{"compound": "Nb4AlC2P", "space_group": "P-6m2", "system": "neutral carbon antisite on the phosphorus site (C_P), 32-atom supercell, elemental reference states", "method": "PBEsol", "defect formation enthalpy ΔHf [eV]": 2.17}
{"compound": "CdSnO3", "space_group": "P21/m", "system": "(010) facet, 6.5 Å thick layer", "method": "HSEsol", "calculated VBM–CBM gap [eV]": 2.48, "experiment": "bulk CdSnO3 (Pnma): band gap 3.0 eV (powder)"}
{"compound": "NbRu2RhAl2", "space_group": "P4mm", "method": "MACE-MPA-0 (machine-learned potential)", "mean atomic volume [Å^3/atom]": 14.5}
{"compound": "RbAg2PS2Se2", "space_group": "C2", "system": "substitutional lead impurity at the silver site (Pb_Ag), 1 of 8 replaced", "method": "HSE06", "calculated widest band gap in the vicinity of the Fermi level [eV]": 1.110, "calculated energy gap between occupied and unoccupied states [eV]": 0.809, "net magnetic moment of the simulation cell (spin only) [Bohr magnetons]": 1, "maximum local spin moment [Bohr magnetons]": 0.270}
{"compound": "CdYCu", "space_group": "P-62m", "method": "HSEsol", "calculated VBM–CBM gap [eV]": 0.00}
{"compound": "Zr4NiS8", "space_group": "C2/m", "method": "PET-OMat-S (machine-learned potential)", "incompressibility [GPa]": 53}
{"compound": "HgInAsSe", "space_group": "R3m", "system": "substitutional titanium impurity at the indium site (Ti_In), 1 of 7 replaced", "method": "HSE06", "remark": "doubtful: it includes the strain energy of another functional's geometry", "energy of substitution [eV]": -0.17}
{"compound": "PtNiCu3", "space_group": "Imm2", "system": "(110) surface, 6.3 Å film", "method": "HSE06", "remark": "doubtful: it includes the strain energy of another functional's geometry", "surface energy σ [J m⁻²]": 1.43}
{"compound": "Zr6CO2", "space_group": "P-31m", "method": "vdW-DF2", "mean atomic volume [Å^3/atom]": 17.4}
{"compound": "orthorhombic CaTiO3", "system": "substitutional copper impurity at the calcium site (Cu_Ca), 1 of 8 replaced", "method": "SevenNet-0 (machine-learned potential)", "energy of substitution [eV]": 6.03}
{"compound": "SrMg2Ir4Si4", "space_group": "I-42m", "system": "neutral magnesium vacancy (V_Mg), 33 atoms per supercell", "method": "mBEEF", "electronic DOS in a window of about ±0.4 eV centered on the Fermi energy [states/eV per atom]": 0.389}
{"compound": "AgHgSBr", "space_group": "Pmma", "system": "Au substituting for Hg (site 1 of 2), 12.5% Au", "method": "HSE06", "remark": "doubtful: it relaxed to a cell whose proportions differ from the given one's by over 8%", "calculated widest band gap in the vicinity of the Fermi level [eV]": 2.160, "calculated energy gap between occupied and unoccupied states [eV]": 0.000}